According to r2SCAN+rVV10, C₁₁H₁₀N₄O (Aea2, no. 41) has a hole mass (along b) of 2.3 m_e, a hole mass (along a) of 2.3 m_e and a hole mass (along c) of 37 m_e.

At the r2SCAN meta-GGA level, Ag₂Ga₃ (C2/c, no. 15) shows a field gradient Vzz (Ag) of -3.66 ×10²¹ V/m² and a field gradient's asymmetry (Ag) of 0.34.

According to r2SCAN meta-GGA, S₂Sc₃ (R3̄c, no. 167) has a field gradient Vzz (Sc) of -2.01 ×10²¹ V/m², a field gradient's asymmetry (Sc) of 0.99, a quadrupole coupling size (Sc) of 10.7 MHz, a highest NQR line (Sc) of 2.06 MHz, a field gradient Vzz (S) of -1.16 ×10²¹ V/m² and a field gradient's asymmetry (S) of 0.00.

At the r2SCAN meta-GGA level, Cs2BiWO4(PO4) (Ibca) shows a distance to the next valence band of 0.00 eV.

According to r2SCAN meta-GGA, S₂SiY₃ (Immm, no. 71) has a unscreened plasma energy of free electrons of 4.15 eV, a least unscreened plasma energy over polarisations of 3.98 eV, a lowest plasmon of 16.79 eV, a sunlight absorbed by an opaque piece of 60 %, a daylight through a 10 nm film of 49 % and a width of hyperbolic range of 0.00 eV.

At the r2SCAN meta-GGA level, ErHO₅S (P2₁/c, no. 14) shows a volume of 11 Å³/atom. Experiment gives it a volume of 10.92 Å³/atom (90 K, diffraction).

According to r2SCAN meta-GGA, Ca₂Ge₂Pd (C2/m, no. 12) has a field gradient Vzz (Pd) of 6.27 ×10²¹ V/m², a field gradient's asymmetry (Pd) of 0.35, a quadrupole coupling size (Pd) of 100 MHz and a highest NQR line (Pd) of 29.3 MHz.

According to r2SCAN meta-GGA, AlH₆Na₃ (P2₁/c, no. 14) has an elastic constant (C46) of 3.4 GPa.

According to r2SCAN meta-GGA, CaO₃Ru (R3̄, no. 148) has a hole mass (in the ab plane) of 11 m_e and a hole mass (along c) of 2.9 m_e.

According to r2SCAN meta-GGA, Cu₃LaPd₉ (C2/m, no. 12) has a reflectance (450 nm) of 53 %, a reflectance (550 nm) of 54 %, a reflectance (633 nm) of 56 % and a reflectance (650 nm) of 57 %.

At the r2SCAN meta-GGA level, CaCu8Sb4 (I4/m) shows a mean Bader basin volume (Ca) of 15.6 Å³, a mean Bader basin volume (Cu) of 13.4 Å³ and a mean Bader basin volume (Sb) of 27.7 Å³.

At the r2SCAN+SOC level, K₃RbSb₂Zn (P6₃/mmc, no. 194) shows a r2SCAN gap with the coupling of 1.32 eV.

At the r2SCAN+rVV10 level, C₁₂H₁₂CoN₁₀O₁₀S₂ (P1̄, no. 2) shows a mean Bader charge (Co) of 1.40 e, a mean Bader charge (C) of 0.61 e, a mean Bader charge (O) of -0.89 e, a mean Bader charge (N) of -0.93 e, a mean Bader charge (H) of 0.17 e and a mean Bader charge (S) of 3.71 e.

At the HSE06 hybrid DFT level, CaSi₆Sr₉ (I4/m, no. 87) shows a calculated band gap of 0.0 eV.

At the HSE06 hybrid DFT level, NiS₄V₂ (C2/m, no. 12) shows an electron mass in the lightest direction of 1.0 m_e, an electron mass in the heaviest direction of 5.0 m_e, an electron density of states mass of 3.2 m_e, an effective density of conduction states at 300 K of 1.5e+20 per cm³, a hole mass of 1.0 m_e and a hole mass in the lightest direction of 0.77 m_e.

At the r2SCAN meta-GGA level, As₃C₃Cr₄Ta₂ (C2/c, no. 15) shows a states at the Fermi level of 0.49 per eV per atom.

According to r2SCAN meta-GGA, La₈PdRh₅ (I4̄, no. 82) has an electrons per atom (filled shells, Pd 4d) of 9.2 and a band centre from the Fermi level (filled shells, Pd 4d) of -3.44 eV.

At the r2SCAN+rVV10 level, AuLa₆Se₅ (C2/m, no. 12) shows an elastic constant (C44) of 49.4 GPa, an elastic constant (C55) of 50.7 GPa, an elastic constant (C66) of 35.2 GPa, an elastic constant (C15) of -21.2 GPa, an elastic constant (C25) of 21.2 GPa and an elastic constant (C35) of 0.5 GPa.

At the HSE06 hybrid DFT level, CaCrO₈Pa₂ (Cmmm, no. 65) shows a calculated least direct gap of 2.27 eV and a calculated band gap with spin-orbit coupling of 2.22 eV.

At the r2SCAN meta-GGA level, In₅Pt₃Sr₂ (Cmc2₁, no. 36) shows an elastic constant (C44) of 23.5 GPa, an elastic constant (C55) of 37.9 GPa and an elastic constant (C66) of 27.0 GPa.

At the r2SCAN meta-GGA level, BTaW (Cmcm, no. 63) shows a colour CIELAB (L*) of 77, a colour CIELAB (a*) of 1, a colour CIELAB (b*) of 2 and a colour CIELAB (C*) of 2.

According to r2SCAN meta-GGA, Ge₂MgRu₂ (P4/mbm, no. 127) has a bulk modulus of 176 GPa.

At the r2SCAN meta-GGA level, NbTaTi₃ (C2/m, no. 12) shows a largest spin moment within a sphere of 0.46 μB.

At the r2SCAN meta-GGA level, TiV₂W₂ (P2₁/m, no. 11) shows a field gradient Vzz (Ti) of -0.41 ×10²¹ V/m², a field gradient's asymmetry (Ti) of 0.92, a quadrupole coupling size (Ti) of 2.46 MHz and a highest NQR line (Ti) of 0.478 MHz.